Calculated properties

[r²SCAN+rVV10] titanium vanadium sulfide (TiVS4) (space group P-3m1), neutral vacancy on the vanadium sublattice, (0001)-oriented, in-plane biaxial strain of -2.4%, supercell size 24 atoms: density of states within about 0.4 eV of the Fermi energy = 0.382 states/eV per atom
[GGA-PBEsol] Cd3SSe2(100) surface (space group I-4m2), t_film = 4.3 Å: ionization energy = 5.8 eV
[GGA-PBEsol] L11 CoPt(11-20) surface (space group R-3m), t_film = 5.4 Å: magnetization M = 1.2 μB/atom
[GGA-PBE] Hg2ZnSeTe2 (space group I-4m2): bulk modulus = 40 GPa
[SCAN] aluminum gallium oxide (Al3GaO6) (space group R-3) (remark: doubtful: it includes the strain energy of another functional's geometry): E_f = -3.1 eV/atom
[MACE-MPA-0 (machine-learned potential)] rutile-type ruthenia, Cl substitutional on O, 1/16 substitution: substitutional energy = 1.8 eV
[HSE] Sn2SeTe (space group R-3m), (11-20) surface, 8.6 Å film: ionization energy = 4.7 eV
[PET-MAD-S 1.6+D3(BJ) (machine-learned potential)] ZrHf3S5Se3 (space group Pm): cell volume per atom = 24 Å³ per atom
[MACE-MPA-0 (machine-learned potential)] WSiGe(010) surface (space group Pmmn), t_film = 12.1 Å: specific surface energy = 1.7 J m-2
[PBE+D3(BJ)] MoWS2Se2 (space group P3m1), As substitutional on S (site 1 of 4), 1/12 substitution (remark: doubtful): net spin magnetisation per cell = 0.092 μ_B, maximum atom-resolved spin moment = 0.016 μ_B
[PBE+D3(BJ)] VSnS3Se (space group P21/m): lattice constant a = 6.374 angstrom, lattice parameter b = 3.472 angstrom, cell length c = 11.06 angstrom, ρ = 4.679 g/cc, mean nearest-neighbour distance = 2.435 angstrom, β (conventional cell) = 91.67 degrees
[HSE] SnRb2Br3Cl3 (space group Fmm2), neutral interstitial Cl, 36-atom supercell: computed highest occupied to lowest unoccupied eigenvalue gap = 1.621 eV, net spin magnetisation per cell = 1 μ_B, maximum atom-resolved spin moment = 0.507 μ_B
[GGA-PBEsol] iron cobalt nickel oxide (Fe2Co3NiO8) (space group R-3m) (remark: doubtful): magnetization M = 0.5 μB/atom
[LDA] In2SeS (space group P-6m2): computed widest band gap in the vicinity of the Fermi level = 0.394 eV, computed highest occupied to lowest unoccupied eigenvalue gap = 0.394 eV
[LAK] 2H-tungsten(IV) sulfide, 2D slab, 2-layer: electron affinity χ = 3.9 eV; vs observed: WS2 (R3m): electron affinity 3.62 eV (film, 1 layer, inverse photoemission with UPS)
[LDA] hafnium zirconium vanadium selenide (HfZr2VSe8) (space group C2/m), 2D slab, 2-layer: vacuum work function = 5.7 eV